[MACE-MPA-0 (machine-learned potential)] trigonal Zn₂HgO₃ (P3m1): elastic constant C44 = 16.78 GPa, Poisson's ratio (Hill average) = 0.386, longitudinal speed of sound in a polycrystal = 4.330 km/s, transverse speed of sound in a polycrystal = 1.863 km/s, elastic Debye temperature = 259.0 K
[PET-MAD-S 1.6 (machine-learned potential)] trigonal Pb₉Sn₄Si₃ (P3m1): elastic constant C44 = 13.68 GPa
[LDA] tetragonal AgInO (P4/mmm): elastic constant C44 = 0.26 GPa
[PET-OMAD-S (machine-learned potential)] tetragonal RbN₂ (I4/mmm): elastic constant C44 = 3.26 GPa, Poisson's ratio (Hill average) = 0.272
[PET-MAD-S 1.6 (machine-learned potential)] trigonal V₂TaSi₃C₆ (P3m1): elastic constant C44 = 92.95 GPa, Poisson's ratio (Hill average) = 0.267, longitudinal speed of sound in a polycrystal = 8.243 km/s, transverse speed of sound in a polycrystal = 4.650 km/s, elastic Debye temperature = 685.7 K
[MACE-MPA-0 (machine-learned potential)] tetragonal NbAlPb₂O₆ (P4/mmm): elastic constant C44 = 98.33 GPa, Poisson's ratio (Hill average) = 0.268, longitudinal speed of sound in a polycrystal = 5.935 km/s, transverse speed of sound in a polycrystal = 3.342 km/s, elastic Debye temperature = 473.1 K
[SevenNet-0 (machine-learned potential)] trigonal Mo₂NbCN₂ (P3m1): elastic constant C44 = 91.22 GPa, Poisson's ratio (Hill average) = 0.344, longitudinal speed of sound in a polycrystal = 7.305 km/s, transverse speed of sound in a polycrystal = 3.559 km/s, elastic Debye temperature = 540.0 K
[PET-OMAD-S+D3(BJ) (machine-learned potential)] hexagonal ordered InTe₀.₅Se₀.₅ (P6₃mc): elastic constant C44 = 10.86 GPa, Poisson's ratio (Hill average) = 0.300
[PBEsol] HgZnSe2 (P3m1) (remark: doubtful): elastic constant C44 = 16.59 GPa, Poisson's ratio (Hill average) = 0.355, longitudinal speed of sound in a polycrystal = 3.411 km/s, transverse speed of sound in a polycrystal = 1.619 km/s, elastic Debye temperature = 184.2 K
[PET-OMat-S (machine-learned potential)] Mo4PtNi3 (P4/mmm): elastic constant C44 = 147.8 GPa, Poisson's ratio (Hill average) = 0.315, longitudinal speed of sound in a polycrystal = 5.572 km/s, transverse speed of sound in a polycrystal = 2.898 km/s, elastic Debye temperature = 403.3 K
[PBEsol] cubic CuO (F4̄3m): elastic constant C44 = 35.31 GPa, Poisson's ratio (Hill average) = 0.443; vs experiment: CuO (C2/c): Poisson's ratio = 0.31 (polycrystal, measured elastic data extrapolated to full density)
[PET-OMat-S (machine-learned potential)] tetragonal ordered Al₀.₅In₀.₅Co₃N (P4/mmm): elastic constant C44 = 72.14 GPa
[MACE-MPA-0 (machine-learned potential)] trigonal AlIn₂PSb₂ (P3m1): elastic constant C44 = 17.81 GPa
[PET-OMat-S (machine-learned potential)] Ru2Ir3Si10 (I4/mmm): elastic constant C44 = 35.41 GPa, Poisson's ratio (Hill average) = 0.395, longitudinal speed of sound in a polycrystal = 5.564 km/s, transverse speed of sound in a polycrystal = 2.318 km/s, elastic Debye temperature = 312.9 K
[r2SCAN] cubic Al₂RhRu (Fm3̄m), on the lattice of RuCoAl2: elastic constant C44 = 159.3 GPa, Poisson's ratio (Hill average) = 0.267, longitudinal speed of sound in a polycrystal = 7.633 km/s, transverse speed of sound in a polycrystal = 4.305 km/s, elastic Debye temperature = 617.2 K
[MACE-MPA-0 (machine-learned potential)] rutile SnO₂, started as Imma: elastic constant C44 = 86.04 GPa, energy relative to the rutile structure = 0.000 meV/atom; vs experiment: C44 = 103.1 GPa (single crystal, 300 K)
[PET-OMat-S (machine-learned potential)] tetragonal Ni₆FeMn (P4/mmm): elastic constant C44 = 134.3 GPa, Poisson's ratio (Hill average) = 0.268, longitudinal speed of sound in a polycrystal = 5.844 km/s, transverse speed of sound in a polycrystal = 3.290 km/s, elastic Debye temperature = 487.7 K
[PET-OMat-S (machine-learned potential)] BaSnO2 (P4mm): elastic constant C44 = 25.77 GPa
[PBEsol+U] PbCrO3 (Pm-3m) (remark: not the ground state): elastic constant C44 = 93.91 GPa, largest spin moment on one atom = 2.489 μB, Poisson's ratio (Hill average) = 0.359; vs experiment: ordered moment = 1.9 μB (for Cr, neutron diffraction)
[SevenNet-l3i5 (machine-learned potential)] SrMg2CO (P3m1): elastic constant C44 = 37.16 GPa
[PET-OMat-S (machine-learned potential)] rhombohedral AlScAs₂ (R3m): elastic constant C44 = 7.31 GPa, Poisson's ratio (Hill average) = 0.379, longitudinal speed of sound in a polycrystal = 4.693 km/s, transverse speed of sound in a polycrystal = 2.073 km/s, elastic Debye temperature = 234.8 K
[PET-MAD-S 1.6 (machine-learned potential)] HfSiC2 (P63mc): elastic constant C44 = 59.05 GPa
[PET-OMat-S (machine-learned potential)] rhombohedral FeBi₂ScO₆ (R3) (remark: not the ground state): elastic constant C44 = 44.81 GPa, Poisson's ratio (Hill average) = 0.296, longitudinal speed of sound in a polycrystal = 4.699 km/s, transverse speed of sound in a polycrystal = 2.528 km/s, elastic Debye temperature = 353.2 K
[PBE+D4] rock salt LaSb (Fm3̄m): elastic constant C44 = 18.59 GPa